LaNiSi2 (R-3m), (11-20) surface, 7.8 Å film
functional: TM
WF: 3.6 eV

molybdenum monoboride (MoB), (100)-cut slab, around 8 angstroms thick, outermost molybdenum swapped out for tantalum
functional: PBEsol
WF: 4.6 eV

RhPt2 intermetallic (I41/amd), (101) slab, slab thickness = 7.6 Å
functional: r²SCAN
WF: 5.4 eV

tungsten mercury thallium fluoride WHg2TlF6 (Immm), (001) slab, slab thickness = 9.7 Å
functional: PBEsol
WF: 3.9 eV

RhPt2Zn3 intermetallic (P4/mmm), (110) slab, slab thickness = 10.7 Å
functional: PBEsol
WF: 5.1 eV

CoAg3Al3 intermetallic (R3m), (11-20) slab, slab thickness = 5.7 Å
functional: PBEsol
WF: 4.4 eV

Ba4Sr4Ca5 (I4/m), (100) surface, 7.4 Å film
functional: r2SCAN+D3(BJ)
WF: 2.3 eV

Co2PdNi intermetallic (P-6m2), (11-20) slab, slab thickness = 5.1 Å
functional: r²SCAN
WF: 4.5 eV

BaMn2PAs (I4mm), (100) slab, slab thickness = 7.6 Å
functional: optB88-vdW
WF: 3.4 eV

YRh2B2C, (100) film, about 8 Å thick, with Cu for the outermost Rh
functional: HSE06
remark: doubtful
WF: 4.1 eV

indium orthovanadate (InVO4), (001)-cut slab, around 7 angstroms thick, outermost oxygen swapped out for sulfur
functional: mTASK
remark: doubtful
WF: 5.2 eV

Sc2ZrZn intermetallic, (110)-cut slab, around 9 Å in thickness, indices relative to the ordered structure's axes
functional: r²SCAN
WF: 3.5 eV

Fe3Pt intermetallic (I4/mmm), (100) slab, slab thickness = 7.3 Å
functional: PBEsol
WF: 4.7 eV

Ti4AgAl5 intermetallic (P4/mmm), (110) slab, slab thickness = 6.0 Å
functional: r2SCAN+D3(BJ)
WF: 4.2 eV

Cu7Zn2 (P-62m), (10-10) surface, 6.0 Å film
functional: PBEsol
WF: 4.7 eV

orthorhombic LuFeO3 (Pnma), (001) surface, 10.1 Å film
functional: PBEsol
remark: doubtful
WF: 4.2 eV
measured: LuFeO3 (hexagonal, P63cm): work function 4.6 eV (film, (001) face, UPS)

VMn5Ga4 (P4/mmm), (110) surface, 4.0 Å film
functional: r²SCAN
remark: doubtful
WF: 4.6 eV

W2IrRh, (110) film, about 8 Å thick
functional: r²SCAN
WF: 4.8 eV

Sc2NiGa intermetallic (P4/mmm), (110) slab, slab thickness = 6.8 Å
functional: r2SCAN+rVV10
WF: 3.9 eV

vanadium telluride V2Te3, 2D slab
functional: r2SCAN+SOC
WF: 4.7 eV

barium iridium gold germanide Ba2IrAuGe (P4/nmm), (110) slab, slab thickness = 8.7 Å
functional: PBEsol
WF: 2.7 eV

Zr2Pt2GaBi intermetallic (I-42d), (110) slab, slab thickness = 8.9 Å
functional: LDA
WF: 4.2 eV

cobalt zinc germanide Co2ZnGe (P4/mmm), (110) slab, slab thickness = 4.0 Å
functional: r²SCAN
WF: 4.6 eV

AuGa intermetallic (P63/mmc), (11-20) slab, slab thickness = 7.7 Å
functional: HSE06
WF: 4.3 eV

manganese cobalt selenide MnCo2Se6 (C2/m), 2D slab, layer number N = 1
functional: HISS
WF: 6.4 eV

yttrium scandium selenide Y4ScSe4 (I4/m), (110) slab, slab thickness = 12.3 Å
functional: HSE06
WF: 3.0 eV

Ca5Mg4Y intermetallic (P4/mmm), (110) slab, slab thickness = 8.2 Å
functional: HSEsol
WF: 3.1 eV

CaMgPd intermetallic, (100)-cut slab, around 14 angstroms thick, outermost magnesium swapped out for tin
functional: PBEsol
WF: 4.0 eV

Pd5Cu4 (I4/mmm), (110) surface, 5.7 Å film
functional: HSE06
WF: 5.1 eV

BaAu2 intermetallic (I41/amd), (110) slab, slab thickness = 7.8 Å
functional: vdW-DF
WF: 2.3 eV

HfPtPd2, (100) film, about 10 Å thick ({110} on the underlying tetragonal axes), with Ni for the outermost Pd
functional: HISS
WF: 3.9 eV

Ag4Cu intermetallic, (001)-cut slab, t_film ≈ 9 Å, surface ∥ parent {111}_cubic, outermost Ag → Li
functional: HSE06
WF: 3.6 eV